DFT results

| compound | space group | case | theory | remark | result | lab value |
|---|---|---|---|---|---|---|
| tetragonal barium beryllium nitride (BaBe2N2) | I4/mcm, #140 | - | DFT-r2SCAN | - | bulk modulus K 105 GPa | - |
| orthorhombic Si | Pmmn, #59 | - | DFT-r2SCAN | - | shear modulus 56.7 GPa; E 140 GPa | Si (diamond, Fd-3m): shear modulus 67 GPa (298 K, in the (111) plane); Si (phase not stated): Young's modulus 170 GPa (polycrystal, 298 K, polysilicon, uncertainty 10 GPa) |
| rhombohedral K3Au3SbAs | R3m, #160 | - | r2SCAN+rVV10 | - | cell volume per atom 28.2 Å3/atom | - |
| monoclinic lutetium zirconium oxide (Lu2Zr3O9) | C2, #5 | - | DFT-HSE06 | - | computed VBM–CBM gap 5.59 eV | - |
| hexagonal Mg(OH)Cl | P63mc, #186 | - | r2SCAN+rVV10 | - | theoretical density 2.54 g/cm^3; formation energy ΔEcp relative to the most competing phases 26 meV per atom; E_coh 4.13 eV/atom | - |
| NaCr3O8 | C2/m | - | DFT-r2SCAN | - | maximum local magnetic moment 2.24 μ_B; saturation magnetic polarisation Js 0.00 T; energy of the lowest non-ferromagnetic order relative to the ferromagnetic state -9.9 meV per magnetic atom | - |
| tetragonal TlHgOF3 | P4/nmm, #129 | - | DFT-PBE | - | theoretical density 9.04 g/cm^3; formation energy ΔEcp relative to the most competing phases 61 meV per atom; E_coh 2.71 eV/atom; total density of states (TDOS) at EF 0.11 per eV per atom | - |
| NiBe5 | F-43m | - | DFT-PBE | - | enthalpy of formation -0.24 eV/atom | - |
| hexagonal barium copper arsenide (BaCuAs) | P63/mmc, #194 | - | DFT-r2SCAN | - | DOS(EF)/(mean DOS on the emptier side) 0.15; emptier-side mean DOS ⟨N(E)⟩ 0.41 per eV per atom | - |
| orthorhombic cobalt ruthenium oxide (CoRuO4) | Cmmm, #65 | - | DFT-r2SCAN | - | theoretical density 6.55 g/cm^3; formation energy ΔEcp relative to the most competing phases -13 meV per atom; E_coh 4.92 eV/atom; total density of states (TDOS) at EF 0.17 per eV per atom | - |
| tetragonal KH2I2 | P-4m2, #115 | - | DFT-HSE06 | - | computed min. direct gap 2.24 eV | - |
| tetragonal Na4SiO4 | P42/nmc, #137 | - | DFT-HSE06 | - | computed min. direct gap 5.15 eV | - |
| cubic Ra2BaPoO6 | Fm-3m, #225 | - | DFT-HSE06 | - | magnetic moment 0.00 μB per atom | - |
| Li2Cd2Se3 | P42/nmc | - | DFT-r2SCAN | - | bulk modulus K 43 GPa | - |
| tetragonal cesium aluminum chloride (CsAlCl4) | P4/n, #85 | - | r2SCAN+rVV10 | - | enthalpy of formation -2.14 eV/atom | - |
| cubic LuNi2In intermetallic | Fm-3m, #225 | - | DFT-r2SCAN | - | cell volume per atom 16.1 Å3/atom | - |
| Rb3MoI3Br3 | R3c | - | DFT-HSE06 | - | computed VBM–CBM gap 3.49 eV | - |
| orthorhombic TaCo3Ir intermetallic | Cmmm, #65 | transition: Curie | PBE force theorem | - | paramagnetic Curie temperature θp (force theorem) 883 K; magnon bandwidth W (force theorem) 573 meV; spin-wave stiffness constant (magnetic force theorem) 183 meV Å² | - |
| CdPt3O6 | Cmmm | - | DFT-r2SCAN | - | theoretical density 11.23 g/cm^3; formation energy ΔEcp relative to the most competing phases -60 meV per atom; E_coh 4.35 eV/atom | - |
| trigonal nickel manganese sulfide (NiMnS2) | P-3m1, #164 | - | DFT-r2SCAN | - | magnetic moment 0.75 μB per atom | - |
| tetragonal manganese chloride (MnCl2) | I-42d, #122 | - | r2SCAN+U | - | maximum local magnetic moment 4.33 μ_B; saturation magnetic polarisation Js 0.00 T; energy of the lowest non-ferromagnetic order relative to the ferromagnetic state -45.2 meV per magnetic atom | - |
| triclinic K7Gd4Cu4Mo8O40 | P1, #1 | - | DFT-r2SCAN | the magnetic order is undecided | maximum local magnetic moment 6.88 μ_B; saturation magnetic polarisation Js 0.01 T; abs((N_↑ − N_↓)/(N_↑ + N_↓)) at EF 99 %; energy of the lowest non-ferromagnetic order relative to the ferromagnetic state -3 meV per magnetic atom | - |
| tetragonal lithium titanium fluoride (Li2TiF6) | P42/mnm, #136 | - | the RPA on the volume (on PBEsol's orbitals) | - | RPA equilibrium volume 10.59 Å3/atom | volume 10.64 Å³/atom (diffraction) |
| tetragonal Mn4OSe3 | P-4m2, #115 | - | r2SCAN+rVV10 | - | cell volume per atom 20.4 Å3/atom | - |
| monoclinic calcium beryllium zirconium nitride (Ca2Be2ZrN4) | P21/c, #14 | - | DFT-HSE06 | - | computed min. direct gap 2.13 eV | - |
| ScCoH6 | C2/m | - | DFT-r2SCAN | - | theoretical density 3.50 g/cm^3; formation energy ΔEcp relative to the most competing phases 62 meV per atom; E_coh 3.11 eV/atom | - |
| BeV2N4 | I-4 | no spin | DFT-r2SCAN | - | theoretical density 3.59 g/cm^3; E_coh 5.39 eV/atom | - |
| tetragonal barium niobium tungsten oxide (Ba3Nb2W2O13) | I4/mmm, #139 | non-spin-polarized | DFT-r2SCAN | - | cell volume per atom 13.6 Å3/atom | - |
| tetragonal sodium iron arsenide (NaFeAs) | P4/nmm, #129 | - | DFT-PBE | - | cell volume per atom 18.3 Å3/atom | - |
| orthorhombic ordered LiGa0.5Al0.5O2 | Pmn21, #31 | - | DFT-r2SCAN | - | computed VBM–CBM gap 4.57 eV | - |
| rhombohedral silver palladium bromide (Ag2PdBr6) | R-3, #148 | - | HSEsol | - | cell volume per atom 26.6 Å3/atom | - |
| orthorhombic cesium gold uranium selenide (CsAuUSe3) | Cmcm, #63 | - | r2SCAN+rVV10 | - | theoretical density 7.52 g/cm^3; formation energy ΔEcp relative to the most competing phases -31 meV per atom; E_coh 4.38 eV/atom | - |